Hf3S4Se2, 2D sheet, in-plane strain: -0.75%, biaxial | DFT (PBEsol) | theoretical Eg (direct): 0.973 eV
orthorhombic ordered Si0.5Ge0.5 (space group Ama2), uniaxial [010] strain of -2% | GFN1-xTB (tight binding) | lowest Γ-point phonon frequency excluding acoustic modes (imaginary reported as negative): 57.32 cm-1
monoclinic AlGaInN3 (space group Cm), biaxially strained by -2.4% in the (010) plane | PET-OMat-S (machine-learned potential) | volume: 12.3 Å3/atom
orthorhombic WHfO5 (space group Pmn21) | HSE06@PBE | theoretical Eg (direct): 2.383 eV
monoclinic Nb7HfN8 (space group P2/m) | DFT (PBEsol) | formation energy from the elements: -1.31 eV/atom
monoclinic WTaC2 (space group C2/m) | r2SCAN meta-GGA | minimum first-shell distance around C: 2.132 Å | longest C–neighbour distance in the first coordination sphere: 2.278 Å
CdSnN2 (space group R3m) | PET-MAD-S 1.6 (machine-learned potential) (remark: without LO-TO splitting) | highest phonon wavenumber at q = 0 (without LO–TO splitting): 677 cm-1
trigonal MoTaS2Se2 (space group P3m1) | PBE+D3(BJ) | volume: 19.3 Å3/atom
W2MoGeSi5 (space group Cm), +3% biaxial strain in the (001) plane | r2SCAN meta-GGA | volume: 14.4 Å3/atom
tetragonal PbCl2 (space group P42/mnm) | DFT (PBEsol) | mean electronic dielectric constant ε∞: 4.107 | static refractive index n(0) averaged over directions: 2.027 | birefringence Δn (ne − no): 0.047; vs expt.: PbCl2 (Pnma): electronic permittivity 4.5 (square of refractive index); PbCl2 (cotunnite, Pnma): refractive index 2.199 (at 589 nm)
Ti5CN4 (space group R-3m) | GFN1-xTB (tight binding) | volume: 9.3 Å3/atom
rutile SnO2 (space group P42/mnm) | RPBE | theoretical bandgap: 0.51 eV; vs expt.: band gap 3.59 eV
orthorhombic NbPb2C2Sn (space group Imm2), external pressure of 3 GPa | DFT (PBEsol) | volume: 19.3 Å3/atom
Ruddlesden-Popper Mo2Sr3O7 (space group I4/mmm), biaxially strained by +1% in the (001) plane | PET-OMAD-S (machine-learned potential) | volume: 13.4 Å3/atom
Hf4S5SeTe2 (space group P3m1), at 2 GPa | PBE+D3(BJ) | volume: 22.3 Å3/atom
wurtzite BP (space group P63mc) | DFT-LDA | theoretical bandgap: 0.79 eV; vs expt.: BP (F-43m): band gap 2.1 eV (indirect)
rhombohedral ordered Sn0.6Ge0.2Si0.2 (space group R3m), ε_biax = -3% in the (0001) plane, all other strains zero | GFN1-xTB (tight binding) | ΔE vs. the undeformed cell: 25.23 meV per atom | mean in-plane stress σ∥ (positive = tensile): -4.854 GPa
rhombohedral InLiO2 (space group R-3m), +1.5% strain along [0001], no Poisson relaxation | LAK | theoretical bandgap: 3.13 eV; vs expt.: unstrained InLiO2 (tetragonal, I41/amd): band gap 4.0 eV (powder, UV-vis diffuse reflectance)
tetragonal ordered Zr0.5Ti0.5O2 (space group I-4m2), biaxially strained by -1.6% in the (001) plane | DFT (PBE) | unit-cell edge length a: 3.857 Å | unit cell dimension c: 10.49 Å | density ρ: 4.322 g/cm^3 | average nearest-neighbour interatomic distance: 1.991 Å | minimum first-shell distance around Zr: 2.026 Å | longest Zr–neighbour distance in the first coordination sphere: 2.211 Å; vs expt.: unstrained Zr0.5Ti0.5O2 (orthorhombic, Pbcn): density 5.15 g/cm³ (theoretical density from unit cell)
AlTi3C2 MAX phase | PET-MAD-S 1.6 (machine-learned potential) | volume: 12.8 Å3/atom
rhombohedral ordered In0.4Ga0.6As (space group R3m), ε_biax = +3% in the (0001) plane, all other strains zero | PW91 | ΔE vs. the undeformed cell: 18.21 meV per atom | mean in-plane stress σ∥ (positive = tensile): 3.431 GPa
Li2ClI (space group P4mm) | rev-vdW-DF2 | volume: 24.1 Å3/atom
orthorhombic TiTaSi2 (space group Cmmm) | LDA (VWN) | density of states N(E) averaged over approximately EF ± 0.2 eV: 0.565 states/eV per atom
orthorhombic PbSn2Si (space group Pmm2), biaxially strained by -1.5% in the (001) plane | DFT (PBE) (remark: doubtful) | density of states N(E) averaged over approximately EF ± 0.2 eV: 0.139 states/eV per atom
Cd5ZnO6 (space group P2/m) | r2SCAN meta-GGA (remark: doubtful) | density of states N(E) averaged over approximately EF ± 0.4 eV: 0.021 states/eV per atom
monoclinic Pb2O3 (space group P21/c), uniaxial [100] strain of +1.2% | DFT (PBEsol) | longest O–neighbour distance in the first coordination sphere: 2.461 Å | strain averaged over the two transverse directions: -0.313 %
tetragonal InAu (space group P4/mmm), initial structure: P4/mmm | DFT (PBEsol) | K0: 104 GPa
fluorite MgF2 | DFT (PBE) (remark: without LO-TO splitting) | highest phonon wavenumber at q = 0 (without LO–TO splitting): 378 cm-1; vs expt.: MgF2 (rutile, P42/mnm): highest zone-centre phonon 511.2 cm⁻¹ (single crystal, 300 K, Raman spectroscopy)
monoclinic PtHfSe4 (space group P2/m) | r2SCAN+rVV10 (remark: doubtful: the gap is so narrow that the bands may be inverted) | mh* (harmonic average over directions): 0.345 mₑ
trigonal Al2GaAs3 (space group P3m1) | GFN1-xTB (tight binding) | Hill-averaged shear modulus GH: 28.48 GPa | Young's modulus (Voigt–Reuss–Hill average): 74.32 GPa
wurtzite AlAs (space group P63mc), in the unit cell of GaAs | HSE06 hybrid DFT | theoretical Eg (direct): 2.593 eV; vs expt.: unstrained AlAs (F-43m): smallest direct gap 3.01 eV (300 K)
hexagonal Mg3SeTe2 (space group P-6m2) | HSE03 | theoretical bandgap: 0.91 eV